First-principles data

Calculations on orthorhombic Cs2CdS2 (space group Ibam, no. 72) (+1.6% biaxial strain parallel to (010)) with LDA yield a calculated smallest valence-to-conduction band gap at the same k-point of 2.126 eV. With HSE06, we obtain for CuAgIn2S2Se2 (space group P1) a calculated smallest valence-to-conduction band gap at the same k-point of 1.060 eV. With HISS+SOC, we obtain for WMo2S2Se4 (space group Cm) (+2.4% uniaxial strain along [010], other dimensions held) a calculated smallest valence-to-conduction band gap at the same k-point of 1.629 eV. With GW (G0W0 from r²SCAN), we obtain for orthorhombic Pb4SeTe3 (space group Cmmm, no. 65) a calculated smallest valence-to-conduction band gap at the same k-point of 0.795 eV. With optB88-vdW, we obtain for orthorhombic Cs2H2FI3 (space group Fmm2, no. 42) a calculated smallest valence-to-conduction band gap at the same k-point of 3.446 eV. Experiment gives PbO (P4/nmm) a smallest direct gap of 2.84 eV (300 K, optical absorption). Calculations on orthorhombic lead(II) oxide with LDA (VWN) yield a calculated smallest valence-to-conduction band gap at the same k-point of 2.274 eV. Calculations on ScGeSbTe4 (space group R3m) (+3% biaxial strain in the (0001) plane, other dimensions held) with rVV10 yield a calculated smallest valence-to-conduction band gap at the same k-point of 0.366 eV. With HSEsol+SOC, we obtain for tetragonal Al4NAs2Sb (space group I-4, no. 82) a calculated smallest valence-to-conduction band gap at the same k-point of 0.646 eV and a hole effective mass mh* harmonically averaged over directions of 0.344 m0.